Simulation summary

TaZn2 (Cmmm) (uniaxial strain ε = +0.8% along [001]) was studied in PBEsol, where its cell length a equals 3.734 Å, its lattice parameter b equals 12.10 Å, its unit-cell edge length c equals 3.999 Å, its theoretical density equals 11.46 g/cm^3, its average nearest-neighbor distance ⟨dNN⟩ equals 2.721 Å and its minimum first-shell distance around Ta equals 2.727 Å.
Within PBE+D3(BJ), W2Mo2S7Se (Pm) (uniaxial strain ε = -2% along [010]) is found to have a cell length a of 5.506 Å, a lattice parameter b of 3.105 Å, a unit-cell edge length c of 12.24 Å, a theoretical density of 6.851 g/cm^3, an average nearest-neighbor distance ⟨dNN⟩ of 2.404 Å and a minimum first-shell distance around W of 2.391 Å.
KCaCrF6 (P321) was studied in PBE+U, where its cell length a equals 9.688 Å and its unit-cell edge length c equals 5.330 Å.
Si2CGe (R3m) ((0001) in-plane biaxial strain of +0.8%) was studied in PBE, where its cell length a equals 3.476 Å, its unit-cell edge length c equals 17.81 Å, its theoretical density equals 3.764 g/cm^3, its average nearest-neighbor distance ⟨dNN⟩ equals 2.048 Å, its minimum first-shell distance around Si equals 1.914 Å and its distance from Si to its farthest first-shell neighbor equals 2.078 Å.
Experiment gives CaSO4 (Cmcm) a = 6.993, b = 6.241, c = 7.001 Å (diffraction, on the paper's own axes). Experiment gives unstrained CaSO4 (anhydrite II, Cmcm) a density of 2.95 g/cm³. Within PBEsol, anhydrite (CaSO4) (Cmcm) ((001) in-plane biaxial strain of -1.6%) is found to have a cell length a of 6.882 Å, a lattice parameter b of 6.084 Å, a unit-cell edge length c of 7.039 Å, a theoretical density of 3.068 g/cm^3, an average nearest-neighbor distance ⟨dNN⟩ of 1.628 Å and a minimum first-shell distance around Ca of 2.355 Å.
Within PBE, ordered TiSi0.5Ge0.5 (Pmmm) is found to have a cell length a of 3.666 Å, a lattice parameter b of 3.792 Å, a unit-cell edge length c of 4.441 Å, a theoretical density of 5.284 g/cm^3 and an average nearest-neighbor distance ⟨dNN⟩ of 2.637 Å.
Within PBEsol, TiSi3O8 (C2) (remark: doubtful) is found to have a cell length a of 7.377 Å, a unit-cell edge length c of 7.405 Å and an avg. NN distance at the Ti site (4 neighbors) of 1.800 Å.
In the lab, Zr3Ga2 (P4/mbm) shows a = 7.349, c = 3.692 Å (diffraction). Within r2SCAN, Zr3Ga2 (P4/mbm) is found to have a cell length a of 7.329 Å, a unit-cell edge length c of 3.707 Å, a theoretical density of 6.891 g/cm^3, an average nearest-neighbor distance ⟨dNN⟩ of 2.714 Å, a minimum first-shell distance around Zr of 2.785 Å and a distance from Zr to its farthest first-shell neighbor of 3.707 Å.
Within PBE, TaNbO5 (Pm) (-0.75% uniaxial strain along [001]) is found to have a cell length a of 3.874 Å, a lattice parameter b of 3.880 Å, a unit-cell edge length c of 6.787 Å, a theoretical density of 5.963 g/cm^3, an average nearest-neighbor distance ⟨dNN⟩ of 1.932 Å and a minimum first-shell distance around Nb of 1.873 Å.
Within r2SCAN, Zr3Si3N8 (C2) is found to have a cell length a of 9.319 Å, a lattice parameter b of 7.371 Å, a unit-cell edge length c of 6.676 Å, a theoretical density of 4.687 g/cm^3, an average nearest-neighbor distance ⟨dNN⟩ of 1.798 Å and an interaxial angle β in the conventional cell of 133.4 °.
Within PBE+U, Gd3FeO6 (Cmc21) is found to have a cell length a of 9.059 Å, a lattice parameter b of 11.37 Å and a unit-cell edge length c of 5.557 Å.
When NaS (P-62m) is measured, a = 7.629, c = 5.394 Å (α, Na2O2 type, X-ray diffraction) and the density is 2.01 g/cm³ (α, Na2O2 type). Within PBE, α-NaS (P-62m) is found to have a cell length a of 7.681 Å, a unit-cell edge length c of 5.390 Å, a theoretical density of 1.992 g/cm^3 and an average nearest-neighbor distance ⟨dNN⟩ of 2.525 Å.
Within PBEsol, HfCoIr2Si4 (Pm) ((001) in-plane biaxial strain of -3%) is found to have a cell length a of 5.326 Å, a lattice parameter b of 3.562 Å, a unit-cell edge length c of 5.950 Å, a theoretical density of 11.02 g/cm^3, an average nearest-neighbor distance ⟨dNN⟩ of 2.333 Å and a minimum first-shell distance around Co of 2.171 Å.
Within r2SCAN, TaVCo6 (P-6m2) (at 4 GPa) is found to have a cell length a of 5.014 Å, a unit-cell edge length c of 4.033 Å, a theoretical density of 11.07 g/cm^3, an average nearest-neighbor distance ⟨dNN⟩ of 2.433 Å, a minimum first-shell distance around Co of 2.368 Å and a distance from Co to its farthest first-shell neighbor of 2.646 Å.
As measured, NiSe (P63/mmc) has a = 3.66, c = 5.33 Å (NiAs type, composition may deviate from nominal) and a density of 7.2 g/cm³ (hexagonal, 298 K). hexagonal NiSe was studied in r2SCAN, where its cell length a equals 3.653 Å, its unit-cell edge length c equals 5.257 Å, its theoretical density equals 7.525 g/cm^3 and its average nearest-neighbor distance ⟨dNN⟩ equals 2.485 Å.
RuNiGeSi (P21/m) (+4.5% biaxial strain in the (010) plane) was studied in PBE, where its cell length a equals 5.849 Å, its lattice parameter b equals 2.967 Å, its unit-cell edge length c equals 6.641 Å, its theoretical density equals 7.505 g/cm^3, its average nearest-neighbor distance ⟨dNN⟩ equals 2.431 Å and its minimum first-shell distance around Ge equals 2.504 Å.
Experimentally, unstrained PdSb2 (pyrite, Pa-3) has a density of 8.625 g/cm³ (298 K). Within PBEsol, PdSb2 (C2/c) ((001) in-plane biaxial strain of -3.6%) is found to have a cell length a of 6.998 Å, a lattice parameter b of 6.526 Å, a unit-cell edge length c of 6.926 Å, a theoretical density of 8.162 g/cm^3, an average nearest-neighbor distance ⟨dNN⟩ of 2.566 Å and a minimum first-shell distance around Pd of 2.566 Å.
Within PBE+D3(BJ), WMoTa2S8 (P3m1) (at 2 GPa) is found to have a cell length a of 3.208 Å, a unit-cell edge length c of 23.53 Å, a theoretical density of 7.112 g/cm^3, an average nearest-neighbor distance ⟨dNN⟩ of 2.427 Å, a minimum first-shell distance around Ta of 2.440 Å and a distance from Ta to its farthest first-shell neighbor of 2.445 Å.
Within PBEsol, HfTa5C6 (P-3m1) is found to have a cell length a of 3.159 Å, a unit-cell edge length c of 15.47 Å, a theoretical density of 14.34 g/cm^3, an average nearest-neighbor distance ⟨dNN⟩ of 2.227 Å, a minimum first-shell distance around C of 2.220 Å and a distance from C to its farthest first-shell neighbor of 2.277 Å.
TaTi3Si4 (Pmmm) (uniaxial strain ε = -3% along [100]) was studied in PBEsol, where its cell length a equals 3.448 Å, its lattice parameter b equals 4.332 Å, its unit-cell edge length c equals 7.681 Å, its theoretical density equals 6.325 g/cm^3, its average nearest-neighbor distance ⟨dNN⟩ equals 2.572 Å and its minimum first-shell distance around Si equals 2.553 Å.
K2Ni2Ta4O13 (C2/m) was studied in PBE+U, where its cell length a equals 15.96 Å, its lattice parameter b equals 3.935 Å, its unit-cell edge length c equals 9.541 Å and its interaxial angle β in the conventional cell equals 99.80 °.
Within PBEsol, ordered Ga0.5Al0.5P (R3m) is found to have a cell length a of 3.858 Å, a unit-cell edge length c of 18.90 Å, a theoretical density of 3.245 g/cm^3 and an average nearest-neighbor distance ⟨dNN⟩ of 2.361 Å.
In the lab, In6Se7 (P21/m) shows a = 9.433, b = 4.068 Å (300 K, powder X-ray diffraction, on the paper's own axes). In6Se7 (P21/m) (+0.8% biaxial strain in the (001) plane) was studied in r2SCAN, where its cell length a equals 9.605 Å, its lattice parameter b equals 4.129 Å, its unit-cell edge length c equals 17.77 Å, its theoretical density equals 5.964 g/cm^3, its average nearest-neighbor distance ⟨dNN⟩ equals 2.727 Å and its minimum first-shell distance around In equals 2.651 Å.
Within r2SCAN, Ag2AlGaTe4 (I-4) is found to have a cell length a of 6.363 Å, a unit-cell edge length c of 12.11 Å, a theoretical density of 5.571 g/cm^3 and an average nearest-neighbor distance ⟨dNN⟩ of 2.674 Å.
NaCo2F7 (C2/c) was studied in PBE+U, where its cell length a equals 18.27 Å, its lattice parameter b equals 5.037 Å, its unit-cell edge length c equals 5.511 Å and its interaxial angle β in the conventional cell equals 94.40 °.
TiNbO4 (Cmmm) was studied in PBEsol, where its cell length a equals 6.621 Å, its lattice parameter b equals 6.759 Å, its unit-cell edge length c equals 2.952 Å, its theoretical density equals 5.148 g/cm^3, its average nearest-neighbor distance ⟨dNN⟩ equals 1.980 Å and its minimum first-shell distance around Nb equals 2.010 Å.
Within PBE+D3(BJ), ordered Al2Se1.5Te1.5 (P2/m) is found to have a cell length a of 6.625 Å, a lattice parameter b of 3.762 Å, a unit-cell edge length c of 9.625 Å, a theoretical density of 5.037 g/cm^3, an average nearest-neighbor distance ⟨dNN⟩ of 2.572 Å and an interaxial angle β in the conventional cell of 91.10 °.
Measurements on CaRuO3 (Pnma) find a = 5.528, b = 7.663, c = 5.359 Å (powder, X-ray diffraction, on the paper's own axes). perovskite CaRuO3 (uniaxial strain ε = +0.8% along [100]) was studied in PBEsol, where its cell length a equals 5.580 Å, its lattice parameter b equals 7.576 Å, its unit-cell edge length c equals 5.253 Å, its theoretical density equals 5.658 g/cm^3, its average nearest-neighbor distance ⟨dNN⟩ equals 2.038 Å and its minimum first-shell distance around Ca equals 2.271 Å.
Within PBEsol, Pr2CuS4 (I4/mmm) (at 3 GPa) is found to have a cell length a of 4.303 Å, a unit-cell edge length c of 14.75 Å, a theoretical density of 5.760 g/cm^3, an average nearest-neighbor distance ⟨dNN⟩ of 2.462 Å, a minimum first-shell distance around Pr of 2.710 Å and a distance from Pr to its farthest first-shell neighbor of 3.120 Å.
In the lab, TiSO5 (Pnma) shows a = 10.953, b = 5.152, c = 6.426 Å (298 K, diffraction, on the paper's own axes). In the lab, unstrained TiSO5 (orthorhombic, Pmn21) shows a density of 2.96 g/cm³. TiSO5 (Pnma) ((100) in-plane biaxial strain of +1.6%) was studied in PBE, where its cell length a equals 11.08 Å, its lattice parameter b equals 5.389 Å, its unit-cell edge length c equals 6.756 Å, its theoretical density equals 2.633 g/cm^3, its average nearest-neighbor distance ⟨dNN⟩ equals 1.572 Å and its minimum first-shell distance around S equals 1.466 Å.
Ga5AlP2As4 (R3) (at 6 GPa) was studied in PBEsol, where its cell length a equals 6.663 Å, its unit-cell edge length c equals 19.06 Å, its theoretical density equals 5.011 g/cm^3, its average nearest-neighbor distance ⟨dNN⟩ equals 2.343 Å, its minimum first-shell distance around Ga equals 2.316 Å and its distance from Ga to its farthest first-shell neighbor equals 2.406 Å.
PrMn3FeB (P6/mmm) was studied in PBE, where its cell length a equals 5.231 Å and its unit-cell edge length c equals 6.995 Å.